Calculated properties

Crystal & Symmetry & Case & Functional & Remark & Atomic volume [Å³ per atom] & lab value \\
\hline
Ba2ScBiN6 & P4/mmm, tetragonal & - & r2SCAN & - & 16.1 & - \\
Ga3AlPAs3 & Pmm2, orthorhombic & - & SCAN & - & 22.2 & - \\
Lu3SnC & Pm-3m, cubic & - & LAK & - & 21.9 & - \\
Cs & Im-3m & - & PBEsol & - & 108.5 & volume = 110.45 Å³/atom (5 K, diffraction) \\
MnCuCo4Sn2 & P4/mmm & -0.75% biaxial strain in the (001) plane & PET-OMat-S (machine-learned potential) & - & 13.3 & - \\
MgHg3Te4 & P-43m, cubic & - & LDA & - & 33.3 & - \\
Co2AlSi & Fm-3m, cubic & FM spin arrangement & PBEsol & - & 10.7 & - \\
strontium carbonate & R32, rhombohedral & - & HSE06 & - & 14.6 & SrCO3 (Pnma): volume = 12.95 Å³/atom (diffraction) \\
K2AuAgTe2 & C2/m & - & PBEsol & - & 36.6 & - \\
C24H18N6 & P-1, triclinic & at 0.5 GPa & PET-OMAD-S+D3(BJ) (machine-learned potential) & - & 9.2 & C24H18N6 (P-1) at ambient pressure: volume = 10.20 Å³/atom (298 K, diffraction) \\
Nb7Ir & R-3m, rhombohedral & - & GFN1-xTB (tight binding) & - & 18.2 & - \\
CdHg2ZnTe4 & P-4m2, tetragonal & - & PET-MAD-S 1.6+D3(BJ) (machine-learned potential) & - & 32.9 & - \\
Na5BiO5 & C2/m, monoclinic & - & PBEsol & - & 13.9 & - \\
TaCu5 & P4/mmm & - & rev-vdW-DF2 & - & 12.7 & - \\
Zn2Hg2SeTe3 & P3m1 & - & Stillinger-Weber (force field) & - & 29.6 & - \\
CH8N4O4S & P-1, triclinic & at 0.5 GPa & r²SCAN+D3(BJ) & - & 8.3 & - \\
uranium diantimonide & P4/nmm, tetragonal & - & r2SCAN & not the ground state & 28.0 & volume = 26.59 Å³/atom (diffraction) \\
InAl2BN4 & P2/m & - & PET-OMat-S (machine-learned potential) & - & 9.4 & - \\
NiSeTe & P213, cubic & - & r2SCAN & - & 19.5 & - \\
C6H10Cl4N4Sn & P-1, triclinic & at 1 GPa & HSE06+D3 & - & 12.9 & - \\
CeAsSb & P4/nmm & - & r2SCAN & - & 25.6 & - \\
Pb7Bi2 & P-31m, trigonal & biaxially strained by -1.6% in the (0001) plane & HSE06 & - & 30.5 & - \\
TaNbRh6 & P4/mmm, tetragonal & biaxially strained by -3% in the (001) plane & r2SCAN & - & 14.0 & - \\
Hf3Rh2PdAl3 & P-62m, hexagonal & - & r2SCAN & - & 16.9 & - \\